Simulation summary

Q: What does r2SCAN give for orthorhombic RbBi2F7 in Cmmm, no. 65?
A: The magnetic moment is 0.0 μB/atom.

Task: estimate the the Bethe-Salpeter equation (on r2SCAN's bands) result for hexagonal Ba3SnTa2O9 in P63/m, no. 176 (gap: G0W0).
Answer: binding energy of the lowest singlet exciton by the Bethe-Salpeter equation 0.425 eV, height of the first bright exciton above the lowest singlet 2 meV, separation of the lowest singlet from the first that isn't dark 2 meV, total oscillator strength of the first bright exciton 2.03 per nm³, best-polarised oscillator strength of the first bright exciton 3.0 per nm³ and height of the lowest singlet exciton above the lowest triplet 254.5 meV

Q: What does a learned potential, at 300 K with vibrations, on a structure that the potential relaxed and DFT didn't give for monoclinic NbAs2 in C2/m, no. 12?
A: The volume at 300 K with vibrations by a learned potential is 17.93 Å³ per atom.
Experimentally, it has a volume of 18.01 Å³/atom (295 K, diffraction).

Task: estimate the r2SCAN result for tetragonal KHg2In2 in I4/mmm, no. 139.
Answer: density 7.69 g/cm³, energy above competing phases 29 meV/atom, cohesive energy 1.52 eV/atom and states at Fermi level 0.44 per eV per atom

Task: estimate the HSE06 result for orthorhombic CsCuO2 in Immm, no. 71.
Answer: calculated least direct gap 3.21 eV

Q: What does phonons at Γ and the response to a field (r2SCAN+rVV10) give for trigonal LuCuTe2 in P3m1, no. 156 (temperature: 600, bands: hse06, carriers: electrons, doping: 20)?
A: The static permittivity, as AMSET was given it is 16.7 and the polar phonon's effective energy is 18 meV.

Q: What does r2SCAN give for TcRhSi2 in Fm-3m?
A: The magnetic moment is 0.0 μB/atom.

Q: What does r2SCAN give for rhombohedral ThOS in R-3m, no. 166?
A: The magnetic moment is 0.0 μB/atom.

Q: What does HSE06 give for 2H-CuScO2 in P63/mmc, no. 194?
A: The calculated least direct gap is 3.75 eV.
In the lab, CuScO2 (3-layer polytype, R-3m) shows an optical gap of 3.88 eV (powder, UV-vis absorption spectra).

Q: What does r2SCAN give for monoclinic La2AgSBr5 in Cm, no. 8?
A: The formation energy is -1.9 eV/atom.

Q: What does r2SCAN+rVV10 give for K2PdO2 in Immm?
A: The formation energy is -1.2 eV/atom.

Task: estimate the r2SCAN result for triclinic ScSiO2(PO4) in P1, no. 1.
Answer: magnetic moment 0.0 μB/atom

Task: estimate the r2SCAN result for cubic KIrO3 in Pm-3m, no. 221.
Answer: magnetic moment 0.4 μB/atom

Task: estimate the r2SCAN result for Cs2MgH4 in I4/mmm.
Answer: electronic permittivity by r2SCAN 3.45

Q: What does r2SCAN+rVV10 give for RbIBr2 in Pnma?
A: The density is 4.28 g/cm³, the energy above competing phases is -37 meV/atom and the cohesive energy is 2.40 eV/atom.
As measured, it has a density of 3.84 g/cm³ (orthorhombic).

Q: What does HSE06 give for orthorhombic Hg2AsCl in Pmma, no. 51?
A: The calculated band gap is 1.2 eV.